First-principles data

formula	space group	system	functional	result	expt.
MgZnO2	P3m1	Fe substituting for Zn, 1 in 9	PBEsol	unit cell dimension a 3.271 Å; c-axis length 5.131 Å; average distance from the impurity site to the 4 nearest atoms 1.972 Å; relative change in volume per atom 0.276 %	-
PdAu2Cu5	P4/mmm	substitutional Mg on the Au site (Mg_Au) (next to 8 Cu and 4 Pd), 1 out of 8	PBE	unit cell dimension a 3.882 Å; c-axis length 7.391 Å; average distance from the impurity site to the 12 nearest atoms 2.708 Å; relative change in volume per atom -0.176 %	-
rhombohedral Sb	-	-	PBE	unit cell dimension a 4.378 Å; c-axis length 11.55 Å	a = 4.3, c = 11.252 Å (A7, alpha-arsenic type)
Fe5Co2	Fmmm	substitutional Zn on the Co site (Zn_Co), 12.5% Zn-doped	PBE	unit cell dimension a 2.850 Å; lattice parameter b 4.022 Å; c-axis length 28.20 Å; average distance from the impurity site to the 8 nearest atoms 2.488 Å; relative change in volume per atom 0.415 %	-
2H-AlP	-	substitutional Sb on the P site (Sb_P), 1 out of 18	PBEsol	unit cell dimension a 3.889 Å; c-axis length 6.378 Å; average distance from the impurity site to the 4 nearest atoms 2.584 Å; relative change in volume per atom 2.010 %	-
theta-TaN	-	-	PBEsol	unit cell dimension a 2.924 Å; c-axis length 2.871 Å	a = 2.94, c = 2.89 Å (single crystal, single-crystal XRD)
In4TeSeS2	P3m1	substitutional Sb on the Te site (Sb_Te), biaxially strained by -1.5% in the ordered crystal's own (0001) plane, 1 out of 4	PBE+D3(BJ)	unit cell dimension a 3.976 Å; c-axis length 16.81 Å; average distance from the impurity site to the 3 nearest atoms 2.829 Å; relative change in volume per atom 0.460 %	-
chalcopyrite ZnGeP2	I-42d	-	PBE	unit cell dimension a 5.504 Å; c-axis length 10.86 Å	a = 5.465 Å
soda niter (NaNO3)	-	substitutional Cl on the O site (Cl_O), 4.17% Cl-doped	PBEsol	unit cell dimension a 5.166 Å; c-axis length 16.89 Å; mean distance between the dopant and the closest atom 2.251 Å; relative change in volume per atom 5.083 %	-
In3GaTe2Se2	P3m1	-	PBE+D3(BJ)	unit cell dimension a 4.115 Å; c-axis length 16.89 Å	-
GaAl3P2Sb2	R3m	-	PBE	unit cell dimension a 4.151 Å; c-axis length 40.80 Å	-
In2NAs	P3m1	-	PBE	unit cell dimension a 3.947 Å; c-axis length 13.13 Å	-